DFT results

Experiment gives LaNbO4 (C2/c) a volume of 13.85 Å³/atom (diffraction). Within PBEsol, fergusonite LaNbO4 is found to have a V/N of 13.5 Å³/atom.